Ca35N12PdTe18 [P1, No. 1]; r2SCAN; cell volume per atom: 24.7 Å³ per atom
BHf5Sn3 [P63/mcm, No. 193]; r2SCAN; elastic shear modulus: 85 GPa; Young's modulus (Y): 207 GPa
C2H4O2N2 [P21/c, No. 14]; r2SCAN+rVV10; cell volume per atom: 8.7 Å³ per atom; vs lab value: volume 9.66 Å³/atom (293 K, diffraction)
Mg2SeS [P-4m2]; HSE06; calculated bandgap energy: 3.83 eV
Cu2ZnSnTeSe3 [Cm]; HSE06; calculated direct gap E_g^dir: 0.50 eV; calculated band gap with SOC: 0.41 eV
O10SrV4 [P-1, No. 2]; r2SCAN+U; calculated direct gap E_g^dir: 1.24 eV; calculated band gap with SOC: 1.21 eV
Cs2SrBr4 [I4/mmm]; HSE06; calculated bandgap energy: 5.32 eV
trisodium oxybromide antiperovskite; HSE06; calculated bandgap energy: 3.38 eV
Br16Cl8Mo7Te [Cm, No. 8]; r2SCAN+U+rVV10; elastic shear modulus: 6 GPa; Young's modulus (Y): 17 GPa
As2FeTi3 [Pmc21, No. 26]; r2SCAN; elastic shear modulus: 76 GPa; Young's modulus (Y): 195 GPa
O32RhSn7W8 [C2, No. 5]; HSE06; calculated bandgap energy: 1.63 eV
MgRu2Si [Cmcm, No. 63]; r2SCAN; heat of formation: -0.41 eV per atom
CGeTa2 [P63/mmc, No. 194]; r2SCAN; volumetric mass density: 13.11 g/cc; energy above the lowest-energy combination of other phases: 1 meV atom⁻¹; cohesive energy: 7.39 eV per atom; total DOS at the Fermi energy: 0.29 per eV per atom
Co2Ge (dicobalt germanide) [Pnma, No. 62], (210) surface plane; r2SCAN; ΔE_H* (r2SCAN): -0.52 eV; ΔE_N* (r2SCAN): -0.09 eV; r2SCAN-calculated ΔΔE_ads(H − N): -0.43 eV
O5Sb2Se [Aem2, No. 39]; r2SCAN+rVV10; self-trapped electron level depth: 2.97 eV; electron self-trapping energy: 1.16 eV; electron self-trapping energy at a metal or metalloid site: 0.00 eV
2H-silver gallium oxide [P63/mmc, No. 194]; r2SCAN; volumetric mass density: 7.27 g/cc; cohesive energy: 4.27 eV per atom